Bi2STe2 (space group P2/m) was studied in HSE06+D3(BJ), where its calculated bandgap energy equals 0.92 eV. Measurements on Bi2STe2 (R-3m) find a band gap of 0.22 eV (polycrystal, from the Seebeck coefficient against temperature).